First-principles data

According to WC, O2 Si1 [#180] (+2.4% biaxial strain in the (10-10) plane, other dimensions held) (remark: doubtful) has a direction-averaged hole mass mh (harmonic mean) of 2.622 m0.

At the DFT (r2SCAN) level, Al1 La2 O6 Sc1 [#123] (at 4.5 GPa) shows a calculated direct band gap of 3.414 eV.

At the PET-OMat-S (machine-learned potential) level, Lu1 O8 Sc1 Ta2 [#3] (-1.5% uniaxial strain along [001]) shows an energy relative to the unstrained structure of 1.808 meV/atom and an axial stress under uniaxial loading (tensile positive) of -3.135 GPa.

According to MACE-MPA-0+D3(BJ) (machine-learned potential), BaSrOSe [P4/mmm] has a formation enthalpy of -2.21 eV per atom.

At the PBE+D3(BJ) level, In1 Nb1 S4 [#187] (+3% uniaxial strain along [11-20]) shows a volume of 20.1 A^3/atom.

According to PBEsol+U, Co1 Cs1 F4 Li1 [#123] (at 4.5 GPa) (remark: doubtful) has a net magnetization of 0.00 Bohr magnetons per atom.

At the DFT (LDA) level, ordered In0.5Ga0.5P0.5Sb0.5 [#25] shows a Voigt–Reuss–Hill shear modulus of 32.42 GPa and a polycrystalline Young's modulus (Hill) of 82.78 GPa.

According to PET-OMAD-S (machine-learned potential), Ga4Sb3P [P-43m] has a volume of 26.2 A^3/atom.

At the r2SCAN+D3(BJ) level, Hf1 Pt1 Se4 [#12] (-0.5% biaxial strain in the (100) plane) shows a longest Se–X distance (X = first-shell neighbor) of 2.661 Å and a strain component in the direction normal to (100) of 0.400 %.

According to r2SCAN+D4, Al1 B3 N4 [#156] (+1% biaxial strain in the (11-20) plane) has a calculated band gap of 4.03 eV.

According to PBE+D3, hexagonal ZnS (+2.4% biaxial strain in the (0001) plane) has an energy relative to the unstrained structure of 9.657 meV/atom and a direction-averaged in-plane stress σip (positive for tension) of 3.581 GPa.

At the PBE+SOC level, a sheet of MoSSe (-2% biaxial strain in its plane) (remark: doubtful) shows an ionization potential (IP) of 5.07 eV.

In the lab, unstrained Si3N4 (amorphous) shows a band gap of 5.0 eV (stoichiometric). According to MS2, willemite-II Si3N4 [#220] (+3% uniaxial strain along [001]) has a calculated band gap of 4.37 eV.

Measurements on unstrained SnO2 (P42/mnm) find a band gap of 3.5 eV (approximate). At the GW (G0W0 from PBE) level, anatase-type SnO2 [#141] (+1.2% biaxial strain in the (001) plane) shows a calculated direct band gap of 3.448 eV.

At the MACE-MPA-0+D3(BJ) (machine-learned potential) level, Al2 Ga1 In3 N6 [#156] (remark: without LO-TO splitting) shows a highest phonon wavenumber at q = 0 (without LO–TO splitting) of 768 cm⁻¹.

In the lab, unstrained BP (F-43m) shows an electronic permittivity of 7.8 (300 K) and a refractive index of 3 (at 632.8 nm, 298 K, Brewster angle). According to DFT-PBE, zinc-blende BP [F-43m] (-3% biaxial strain in the (111) plane) has an ε∞ (isotropic average) of 9.181, a directionally averaged long-wavelength refractive index of 3.030 and a double refraction (ne − no) of 0.057.

At the DFT-PBE level, In1 S2 Ta1 [#194] shows a formation enthalpy of -0.95 eV per atom.

At the TPSS level, Li1 O2 Sb1 [#51] (+2% biaxial strain in the (001) plane) shows a calculated direct band gap of 2.079 eV.

Experimentally, ScAg2In (Fm-3m) has a volume of 18.97 Å³/atom (diffraction). According to DFT-PBE, Heusler ScAg2In has a volume of 19.7 A^3/atom.

At the DFT (LDA) level, Al2 C1 S1 [#160] (remark: without LO-TO splitting) shows a highest phonon wavenumber at q = 0 (without LO–TO splitting) of 750 cm⁻¹.

According to DFT-PBEsol, O8 Sn3 Zn2 [#186] (-1% biaxial strain in the (0001) plane) has an energy relative to the unstrained structure of 2.609 meV/atom and a direction-averaged in-plane stress σip (positive for tension) of -3.241 GPa.

According to DFT-PBE, Bi1 O6 Sc1 Sn2 [#44] (at 6 GPa) has a cell length a of 5.886 Å, a b-axis lattice constant of 8.159 Å, a unit-cell edge length c of 5.958 Å, a D_calc of 6.818 g cm⁻³, an average nearest-neighbor distance of 2.068 Å and a minimum first-shell distance around O of 1.969 Å.

At the DFT (r2SCAN) level, TaWS3Se [P3m1] shows a DOS within ~0.2 eV of EF of 0.405 states/eV per atom.

At the DFT-PBEsol level, ordered NaTa0.5Nb0.5O3 [#83] (remark: doubtful) shows a direction-averaged hole mass mh (harmonic mean) of 1.646 m0.

At the DFT (r2SCAN) level, an isolated sheet of Sb4 Sc2 Te9 shows an ionization potential (IP) of 5.17 eV.

At the DFT (LDA) level, O8 Si3 Zr1 [#156] (remark: doubtful: it includes the strain energy of another functional's geometry) shows a formation enthalpy of -3.07 eV per atom.

At the rSCAN level, C1 Ge1 Sn2 [#115] (-1% biaxial strain in the (001) plane) (remark: doubtful) shows a DOS within ~0.2 eV of EF of 0.106 states/eV per atom.

According to DFT-PBEsol, Al4 Ba1 [#139] (at 4 GPa) has a lowest optical-branch frequency at the BZ center (negative for an imaginary mode) of 87.24 cm⁻¹.

According to DFT-PBE, ordered Hg0.25Zn0.75Se0.5Te0.5 [#25] (+1.5% uniaxial strain along [100]) has a calculated direct band gap of 0.411 eV.

At the optB88-vdW level, ordered W0.25Mo0.75N [#164] (+4.5% biaxial strain in the (0001) plane, other dimensions held) shows a DOS within ~0.2 eV of EF of 0.449 states/eV per atom.

According to mBJ, ordered Ba1.5Sr0.5ZrO4 [#38] (-1.5% uniaxial strain along [001]) (remark: doubtful) has a direction-averaged hole mass mh (harmonic mean) of 2.086 m0.

At the DFT (r2SCAN) level, Cu2PbGeS4 [I-4] (+1.2% biaxial strain in the (001) plane) (remark: without LO-TO splitting) shows a highest phonon wavenumber at q = 0 (without LO–TO splitting) of 339 cm⁻¹.